L10 CoPt (P4/mmm, no. 123) / LDA / net magnetization: 1.1 μB per atom; vs measured: net moment = 1.2 μB/atom